| Compound | Space group | Case | Functional | Remark | Result | experiment |
|---|---|---|---|---|---|---|
| orthorhombic perovskite ScCrO3 | - | - | hybrid DFT (HSE06) | not the ground state | max. atomic spin moment ms 2.562 μB | ordered moment = 2.7 μB (for Cr, at 1.5 K, by neutron diffraction, on a powder) |
| TeSe2 | - | freestanding sheet | PBEsol+D3 | - | ionization energy 5.8 eV | - |
| MoTe2 | - | aluminum incorporated on the molybdenum sublattice (Al_Mo) in a sheet, 11.1% Al | DFT (LDA) | - | WF 5.0 eV | - |
| Nb5Se4 | I4/m, tetragonal | - | PBEsol+U | - | density of states within about 0.4 eV of the Fermi energy 0.549 states/eV per atom | - |
| Ba2PdGa2 | - | (001)-cut slab, about 11 Å thick (on the ordered crystal's own axes), with Al for the outermost Ga | DFT (r2SCAN) | - | WF 2.4 eV | - |
| AuAg6Zn2 | C2/m, monoclinic | - | DFT (LDA) | doubtful: it includes the strain energy of another functional's geometry | E_f 0.0 eV atom⁻¹ | - |
| Fe6NiPtB8 | C2, monoclinic | - | DFT-PBEsol | - | density of states within about 0.4 eV of the Fermi energy 0.616 states/eV per atom; spin polarization near EF -53.25 %; max. atomic spin moment ms 1.291 μB; energy relative to the composition-weighted average of Fe3NiB4 and Fe3PtB4 in their Imm2 forms 4.011 meV/atom | - |
| La5Si3O | Fmmm | N substituting for O, 1 in 4 | HSE12s | doubtful: the cells may differ in a second way, such as a distortion that only some of them made, so their differences needn't come from the stated change | density of states within about 0.4 eV of the Fermi energy 0.640 states/eV per atom | - |
| WNi3Pt3Cu5 | Cm, monoclinic | - | SevenNet-l3i5 (machine-learned potential) | - | vt (polycrystal) 2.007 km/s; Debye temperature from elastic constants 286.7 K | - |
| CdI2-type HfTe2 | - | sulfur incorporated on the tellurium sublattice (S_Te), 1 in 18 | r2SCAN+D3(BJ) | - | length of lattice vector a 3.953 Å; cell parameter along the c axis 6.763 Å; doped-site bond distance d_avg, averaged over the 3 nearest neighbours 2.539 Å; relative change in mean atomic volume -0.974 % | - |
| Sr2Ni3 (100) surface | Immm, orthorhombic | 4.2 Å film | HISS | - | WF 2.7 eV | - |
| TiNbMo2N4 | P-6m2, hexagonal | - | DFT-PBEsol | - | average volume per atom 10 Å³/atom | - |
| Cu (0001) surface | R-3m, rhombohedral | 12.4 Å film | DFT (r2SCAN) | - | mean nearest-neighbor separation 2.517 Å; height difference between the highest and lowest nuclei in the film 10.33 Å; shortest interatomic distance 2.515 Å | - |
| ZrGa2Al | I-4m2, tetragonal | neutral zirconium-on-aluminum antisite defect (Zr_Al), 36-atom cell, from the pure elements | r2SCAN+SOC | - | defect formation enthalpy ΔHf 1.0 eV | - |
| TaRu3Al2 | P4/mmm, tetragonal | - | PET-MAD-S 1.6 (machine-learned potential) | - | compression modulus 208 GPa | - |
| Zr2Ti3NbN6 | P3m1 | neutral Nb-on-Zr antisite (site 2 of 2), 48-atom cell | r2SCAN+D3(BJ)-ATM | doubtful: the cells may differ in a second way, such as a distortion that only some of them made, so their differences needn't come from the stated change | density of states within about 0.4 eV of the Fermi energy 0.384 states/eV per atom | - |